First-principles data

We ran PBE on Re24Ni4Al (I-43m, #217) and found that its cell volume per atom is 15.0 Å³ per atom.
We ran SevenNet-0 (machine-learned potential) on TiNbRu2 (Fm-3m, #225) (at 15 GPa) and found that its cell volume per atom is 14.5 Å³ per atom.
When GdNiSb (F-43m, #216) is calculated with r2SCAN, the cell volume per atom is 21.6 Å³ per atom.
When Hf2ZrSe4Te2 (P3m1, #156) is calculated with rev-vdW-DF2, the cell volume per atom is 26.5 Å³ per atom.
When ZrTi2VC4 (Pmmm) (-2.4% biaxial strain in the (001) plane) is calculated with PBE, the cell volume per atom is 10.2 Å³ per atom.
We ran SevenNet-0 (machine-learned potential) on FeSi-type ruthenium monosilicide (P2_13, #198) and found that its cell volume per atom is 13.0 Å³ per atom.
When BaCaSb4O12 (P-31m, #162) (-0.8% biaxial strain in the (0001) plane) is calculated with MACE-MPA-0+D3(BJ) (machine-learned potential), the cell volume per atom is 14.6 Å³ per atom.
We ran PET-OMat-S (machine-learned potential) on Co2Ni (Cm, #8) and found that its cell volume per atom is 10.8 Å³ per atom.
We ran r2SCAN on spinel tin nitride and found that its cell volume per atom is 13.2 Å³ per atom.
We ran PET-MAD-S 1.6 (machine-learned potential) on H-LaBO3 (P21/m) (+1% uniaxial strain along [001]) and found that its cell volume per atom is 12.9 Å³ per atom. In the lab, unstrained LaBO3 (P21/m) shows a volume of 12.86 Å³/atom (diffraction).
When NbSiC2 (R3m, #160) (+1.5% uniaxial strain along [1-100]) is calculated with PET-OMAD-S (machine-learned potential), the cell volume per atom is 12.3 Å³ per atom.
When LuAlP2 (P3m1, #156) is calculated with PET-OMAD-S (machine-learned potential), the cell volume per atom is 24.2 Å³ per atom.
When TaZrTi2Si8 (Amm2, #38) is calculated with PBEsol, the cell volume per atom is 14.7 Å³ per atom.
When Na2Cd3S4 (P-43m, #215) is calculated with PBEsol, the cell volume per atom is 24.6 Å³ per atom.
We ran PBEsol on monoclinic CoSb2 (P21/c) and found that its cell volume per atom is 20.5 Å³ per atom.
We ran PET-OMAD-S (machine-learned potential) on Ga2Al2P3As (Pm, #6) (+1.2% biaxial strain in the (100) plane) and found that its cell volume per atom is 21.3 Å³ per atom.
When TaWCN (P31m) is calculated with PET-OMAD-S (machine-learned potential), the cell volume per atom is 10.5 Å³ per atom.
When Al12As9SbP2 (Pm, #6) is calculated with CHGNet 0.3.0 (machine-learned potential), the cell volume per atom is 23.4 Å³ per atom.
We ran PBE on antifluorite magnesium plumbide (+1.5% biaxial strain in the (001) plane) and found that its cell volume per atom is 28.0 Å³ per atom. As measured, unstrained Mg2Pb (Fm-3m) has a volume of 26.62 Å³/atom (diffraction).
We ran PBE on TiPtSi2 (Pmn21) and found that its cell volume per atom is 15.5 Å³ per atom.
When NiAs-type niobium monosulfide (P6_3/mmc, #194) is calculated with MS2, the cell volume per atom is 15.5 Å³ per atom. Measurements on it find a volume of 15.42 Å³/atom (diffraction).
When CFTSe (I-42m, #121) is calculated with MACE-MPA-0 (machine-learned potential), the cell volume per atom is 23.6 Å³ per atom.
We ran optB88-vdW on W2Se3Te (Imm2, #44) (Imm2 order with 29% unlike pairs) and found that its cell volume per atom is 23.0 Å³ per atom.
We ran CHGNet 0.3.0 (machine-learned potential) on orthorhombic TiNiSi (+3% biaxial strain in the (001) plane) and found that its cell volume per atom is 13.5 Å³ per atom. When unstrained TiNiSi (Pnma) is measured, the volume is 13.19 Å³/atom (diffraction).